crystal, space group, theory, result, experimental value
Ca2CdTeO6, P21/c, HSE06, "theoretical smallest direct band-gap energy E_g,dir 3.83 eV", "band gap = 3.9 eV (powder, diffuse reflectance)"
sodium copper oxide (NaCu3O2), Ibam, HSE06, "theoretical smallest direct band-gap energy E_g,dir 2.28 eV; density 5.20 g cm⁻³; E_hull (compound itself excluded from the hull) 34 meV atom⁻¹", -